First-principles data

| Crystal | Space group | System | Functional | Remark | Result | observed |
|---|---|---|---|---|---|---|
| cubic UV2 | #227 | +1.5% [001] uniaxial strain | PBEsol+SOC | - | density of states within about 0.2 eV of the Fermi level 1.911 states/eV per atom; energy relative to the unstrained cell 1.898 meV/atom; uniaxial stress, positive in tension 2.503 GPa | - |
| triclinic Mo2O2ICl7 | #1 | at p = 2 GPa | rev-vdW-DF2 | - | theoretical smallest direct gap 0.560 eV | - |
| hexagonal ZnTe | #194 | starting prototype: NiAs | rMGGAC | - | density of states within about 0.2 eV of the Fermi level 0.209 states/eV per atom; mean Fermi velocity 4.900 10⁵ m/s | - |
| monoclinic FeNi2Se4 | #12 | 120° spiral spin structure | GGA-PBEsol | - | density of states within about 0.4 eV of the Fermi level 0.796 states/eV per atom; largest spin moment on one atom 0.650 μB; energy relative to the parallel start 7.267 meV per Fe atom | - |
| hexagonal NaCaLuH6 | #174 | - | GGA-PBEsol | - | lowest optical phonon at the zone centre (negative if imaginary) 46.93 cm⁻¹ | - |
| L10 FeNi | - | uniaxial [001] strain of +2.4%, laterally clamped | WC | - | density of states within about 0.2 eV of the Fermi level 0.647 states/eV per atom; mean Fermi velocity 4.462 10⁵ m/s; spin polarisation near the Fermi level -30.05 %; largest spin moment on one atom 2.579 μB | unstrained Fe0.5Ni0.5 (alloy, Fm-3m): ordered moment 2.6 μB (for Fe, neutron diffraction and magnetometry) |
| Cd4SnSe2Te3 | R3m | - | PET-OMAD-S (machine-learned potential) | - | formation energy -0.34 eV per atom | - |
| CuHfF6 | R-3 | - | vdW-DF-cx | doubtful: it includes the strain energy of another functional's geometry | formation energy -2.95 eV per atom | - |
| ZnN4H8Cl2 | C2/m | - | HSE | - | theoretical smallest direct gap 6.433 eV; median energy of the optical transitions 11.88 eV | - |
| monoclinic FeCoPd4Ni5 | #8 | - | GGA-PBEsol | - | shortest distance from Co to its first shell of neighbours 2.445 Å; longest distance from Co to its first shell of neighbours 2.610 Å | - |
| tetragonal Ba4CaO5 | #87 | cell parameters taken from Sr4CaO5 | r²SCAN | - | shear modulus (Hill average) 47.68 GPa; Young's modulus (Hill average) 127.1 GPa; elastic constant C11 262.9 GPa; elastic constant C12 112.1 GPa; elastic constant C13 61.78 GPa | - |
| RbNbS3 | Amm2 | on the lattice of KNbS3 | TASK | - | theoretical smallest direct gap 1.407 eV | - |
| cubic Co | #223 | - | PET-OMat-S (machine-learned potential) | - | volume 11.0 Å³ per atom | Co (Fm-3m): volume 11.13 Å³/atom (291 K, diffraction) |
| rhombohedral Mn2O3 | #148 | - | PBEsol+DMFT | - | largest lasting moment of a d shell in the paramagnet 3.563 μB; largest instantaneous moment of a d shell 3.747 μB | - |
| orthorhombic AuPbBi | #70 | - | WC | - | density of states within about 0.4 eV of the Fermi level 0.427 states/eV per atom | - |
| orthorhombic Nb4Pt3Rh | #47 | - | GGA-PBEsol | - | density of states within about 0.2 eV of the Fermi level 0.625 states/eV per atom; shear modulus (Hill average) 126.2 GPa; Young's modulus (Hill average) 324.9 GPa; Poisson's ratio (Hill average) 0.287; longitudinal speed of sound in a polycrystal 5.492 km/s; transverse speed of sound in a polycrystal 3.001 km/s | - |